Simulation summary

| Compound | Symmetry | Theory | Atomic volume [Å3/atom] | observed |
|---|---|---|---|---|
| Ga4Al2As3Bi3 | P3m1, #156 | DFT (PBEsol) | 27 | - |
| Nb2TiTa2C5 | R3m, #160 | r2SCAN meta-GGA | 11 | - |
| BiInS3 | R3m, #160 | DFT-LDA | 23 | - |
| 1T-NbTe2 | P-3m1 | r2SCAN+D3(BJ) | 27 | NbTe2 (C2/m): volume 26.20 Å³/atom (diffraction) |